[MS1] MgZnO2 [Cmmm], -1.5% biaxial strain in the (001) plane: energy relative to the unstrained cell = 2.017 meV/atom, mean in-plane stress, positive in tension = -2.119 GPa
[DFT-HSE06] K2TlTaSe4 [I-42m], -1.2% biaxial strain in the (001) plane: calculated smallest direct gap = 2.925 eV
[PET-OMAD-S (machine-learned potential)] ordered Mg₀.₅Cd₀.₅Se [I-42d]: elastic constant C44 = 19.09 GPa, Poisson's ratio (Hill average) = 0.379, longitudinal speed of sound in a polycrystal = 3.840 km/s, transverse speed of sound in a polycrystal = 1.697 km/s, elastic Debye temperature = 189.8 K
[WC] Mg₂ZnCdPt₂O₈ [Imm2], -1% uniaxial strain along [010]: calculated band gap = 0.88 eV
[PET-OMat-S (machine-learned potential)] InAl₃P₃Sb [Amm2]: lowest optical phonon at the zone centre (negative if imaginary) = 35.27 cm⁻¹
[DFT-PBEsol] CaTlO₆Br [P312] (remark: without LO-TO splitting): highest zone-center phonon frequency = 628 cm-1
[DFT-PBEsol] Cs₃ClI₂ [P-3m1]: elastic Debye temperature = 104.3 K
[HSE03] güggenite (MgCu₂O₃) (remark: doubtful: a missing or small moment may come from starting with too little spin, or none): calculated band gap = 0.00 eV; vs lab value: band gap 1.0 eV
[PBEsol+DMFT] YMn₂Hg [R3m]: largest lasting moment of a d shell in the paramagnet = 2.255 μB, largest instantaneous moment of a d shell = 2.905 μB
[DFT (LDA)] CsKAgSb [Ama2]: volume = 35.5 Å³/atom
[TASK] ScInAl₂N₄ [Cm] (remark: doubtful): hole mass (harmonic mean over directions) = 0.649 m_e
[DFT-r2SCAN] NbMoN [P4/nmm], -2% biaxial strain in the (001) plane: lattice constant a = 3.029 Å, lattice constant c = 7.906 Å, density = 9.288 g/cm³, mean distance to the nearest neighbour = 2.166 Å, shortest distance from N to its first shell of neighbours = 2.162 Å, longest distance from N to its first shell of neighbours = 2.303 Å; vs lab value: unstrained NbMoN (P4/nmm): a = 3.095, c = 7.799 Å
[revM06] KLaTl₂I₆ [R3] (remark: doubtful: it relaxed to a cell whose proportions differ from the given one's by over 8%): calculated band gap = 5.60 eV
[HISS] SrMgAl₄ [Cmmm]: volume = 22.4 Å³/atom
[DFT-PBEsol] ZnCd₃O₂S₂ [C2]: longitudinal speed of sound in a polycrystal = 4.485 km/s, transverse speed of sound in a polycrystal = 1.894 km/s, elastic Debye temperature = 241.0 K
[DFT-HSE06] Ca6TiS8 [Fm-3m]: density = 2.546 g/cm³, mean distance to the nearest neighbour = 2.658 Å, lattice constant a = 11.24 Å, mean distance from the Ti site to its 6 nearest neighbours = 2.483 Å
[DFT-r2SCAN] InBiS₃ [Pnma] (remark: doubtful): hole mass (harmonic mean over directions) = 1.027 m_e
[DFT-r2SCAN] Sr₂Ca₂P₂S [I4/mmm]: lowest optical phonon at the zone centre (negative if imaginary) = -62.20 cm⁻¹
[DFT-HSE06] TiNbGaAl [Pmmm], +1% biaxial strain in the (100) plane: volume = 16.1 Å³/atom
[BEEF-vdW] AgZr6Al [P4/mmm]: volume = 21.4 Å³/atom
[DFT-PBEsol] CsMg4PAs2 [P4/mmm], -1% biaxial strain in the (100) plane: lowest optical phonon at the zone centre (negative if imaginary) = 45.81 cm⁻¹
[r2SCAN+D3(BJ)-ATM] ZrSn2S3Se3 [P3m1], -0.5% biaxial strain in the (0001) plane: energy relative to the unstrained cell = 0.583 meV/atom, mean in-plane stress, positive in tension = -0.762 GPa
[DFT-r2SCAN] La₂Ag₃Si [Pmm2] (remark: doubtful: it relaxed to a cell whose proportions differ from the given one's by over 8%): volume = 24.7 Å³/atom
[DFT-HSE06] MoAl [Cm] (remark: doubtful: it includes the strain energy of another functional's geometry): formation energy = -0.15 eV/atom
[DFT-PBEsol] ordered Mo₀.₂₅W₀.₇₅C [Cm]: density of states within about 0.4 eV of the Fermi level = 0.437 states/eV per atom, shear modulus (Hill average) = 99.06 GPa, Young's modulus (Hill average) = 259.9 GPa, highest zone-centre vibration of the computed cell = 682.3 cm⁻¹, energy of mixing from WC and MoC in the Cmcm structure = -4.617 meV/atom, Poisson's ratio (Hill average) = 0.312
[DFT-HSE06] Fe₃Ir₄Ga [P4/mmm]: net magnetic moment = 1.71 μB/atom
[r2SCAN+SOC] ScInAlN₃ [P-3m1]: volume = 10.7 Å³/atom
[DFT-PBEsol] TaPtAl [F-43m]: mean electron effective mass = 0.14 m_e
[DFT-r2SCAN] Sr₂Mg₃O₅ [Immm]: mean electronic relative permittivity = 3.432, long-wavelength refractive index (mean over directions) = 1.853
[DFT (LDA)] CsNa₂I₃ [P-3m1]: lowest optical phonon at the zone centre (negative if imaginary) = 46.46 cm⁻¹
[rVV10] Hf2S2SeTe [P3m1] (remark: without LO-TO splitting): highest zone-center phonon frequency = 299 cm-1
[SevenNet-0 (machine-learned potential)] ZnCd2Al3Bi3S3 [Cm]: formation energy = -0.33 eV/atom